First-principles data

compound	symmetry	case	functional	remark	result	experiment
YPdAu	Cmcm	(011) surface	r2SCAN meta-GGA	-	vacuum work function 3.6 eV	-
orthorhombic ZnBe₂S₃	Cmc2₁	(110)-oriented surface	r2SCAN meta-GGA	-	surface energy σ 0.6 J m-2	-
tetragonal LiPd₅Cu₂	I4/mmm	-	r2SCAN meta-GGA	-	mass per unit volume 10.04 g/cc; formation energy ΔEcp relative to the most competing phases 17 meV/atom; crystal binding energy relative to isolated atoms 3.92 eV atom⁻¹; DOS(EF) 0.58 per eV per atom	-
Y2ThIr	Pnma	-	r2SCAN meta-GGA	the magnetic order is undecided	net spin moment 0.1 μB per atom	-
rhombohedral HoBiTe₃	R3m	start: r²SCAN	GW (G₀W₀@r2SCAN)	4f levels left out	calculated bandgap 1.3 eV	-
orthorhombic LaPd₂Cu	Pnma	-	r2SCAN meta-GGA	-	bulk modulus B 107 GPa	-
cubic Dy₂Sn₂O₇ (dysprosium stannate)	Fd-3m	(110)-oriented surface	G₀W₀@r2SCAN, with the vacuum from r2SCAN	4f levels left out	electron affinity χ of the lowest-energy surface from G_0W_0 2.56 eV; IP (G0W0, most stable surface) 7.71 eV	-
monoclinic La₂O₂(SO₄) (lanthanum oxysulfate)	C2/c	-	an estimate of Ce³⁺'s light (PBEsol ΔSCF and a learned potential's force constants)	-	estimated Stokes shift of the Ce³⁺ emission 0.14 eV; estimated FWHM of each of the two Ce³⁺ emission bands at room temperature 156 meV	-
cubic TiVRe₂	Fm-3m	(111)-oriented surface	r2SCAN meta-GGA	-	surface energy σ 3.5 J m-2	-
tetragonal Ag₂InGaS₄	I-42m	-	r2SCAN meta-GGA	-	mean atomic volume 23 Å³/atom	-
rhombohedral RbCrF₆	R-3	-	r2SCAN+U	-	mean atomic volume 15 Å³/atom	-
pyrochroite manganese hydroxide	-	-	r2SCAN+U+rVV10	-	interlayer slip barrier per unit area 11.54 meV/Å^2	-
cubic Nd₂Si₂O₇ (neodymium disilicate)	Fd-3m	-	r2SCAN meta-GGA	-	bulk modulus B 228 GPa	-
tetragonal Zr₃As	P4₂/n	-	r2SCAN+rVV10	-	mean atomic volume 21 Å³/atom	-
monoclinic HgNO₂ (mercurous nitrite)	P2₁/c	-	r2SCAN+rVV10	-	net spin moment 0.0 μB per atom	-
cubic Mg₄Ag₃Sn	Im-3m	-	r2SCAN meta-GGA	-	mass per unit volume 5.82 g/cc; formation energy ΔEcp relative to the most competing phases 52 meV/atom; crystal binding energy relative to isolated atoms 2.50 eV atom⁻¹; DOS(EF) 0.26 per eV per atom	-
triclinic Mg₇GeSb₈F₄₀	P1	-	r2SCAN meta-GGA	-	E_f -2.9 eV atom⁻¹	-
monoclinic Hg₂CdTe₃	Cc	-	r2SCAN+rVV10	-	mean atomic volume 35 Å³/atom	-
rhombohedral InAsTe₃	R3m	-	vdW-DF-cx	-	mass per unit volume 6.64 g/cc; formation energy ΔEcp relative to the most competing phases 15 meV/atom	-
tetragonal LaNiBN	P4/nmm	(110)-oriented surface, spin-paired calculation	r2SCAN meta-GGA	-	vacuum work function 2.8 eV	-
Pb2BrClF2	P4mm	-	r2SCAN+rVV10	-	calculated bandgap 3.4 eV	-
hexagonal ScAuGe	P6₃mc	-	r2SCAN+rVV10	-	E_f -0.8 eV atom⁻¹	-
cubic Ti₄As₃	I-43d	(110)-oriented surface	DFT (PBEsol)	-	vacuum work function 3.3 eV	-
tetragonal Fe₂Co₅Ni₅	P4/mmm	-	r2SCAN meta-GGA	-	average formation energy E_f for a vacancy set 1.68 eV	-
α-germanium monotelluride	R3m	compare: structure	DFT-LDA	-	volume in the local-density approximation 25.57 Å³/atom; formation energy in the local density approximation -0.089 eV atom⁻¹	formation enthalpy = -32.64 kJ/mol (298 K); GeTe (Fm-3m): volume = 27.16 Å³/atom (diffraction)
triclinic Cu₂C₃Se₃	P-1	-	r2SCAN meta-GGA	-	net spin moment 0.0 μB per atom	-
V6CrSi	Pm-3	(111) surface	r2SCAN meta-GGA	-	surface energy σ 2.8 J m-2	-
KGe2N3	Cmc21	-	derived from HSE06+D3, and from the study of doping limits (r2SCAN, against HSE06's band edges)	-	doping-limit window width 2.72 eV	-
tetragonal La₄Ge₂Bi	I-42d	-	r2SCAN+rVV10	-	G 28 GPa; Young's modulus of elasticity 70 GPa	-
tetragonal Fe₄Pt	I4/m	(121)-oriented surface	r2SCAN meta-GGA	-	surface energy σ 2.3 J m-2	-
beta-Zr₂N₂S	-	-	r2SCAN+rVV10	-	calculated bandgap 0.9 eV	Zr2N2S (P63/mmc): optical gap = 2.9 eV (film, nanostructure, 99 nm, ellipsometry)
BaCu2GeS4	P3121	-	HSE06 hybrid DFT	-	calculated direct gap Eg^dir 2.39 eV	band gap = 2.47 eV (powder)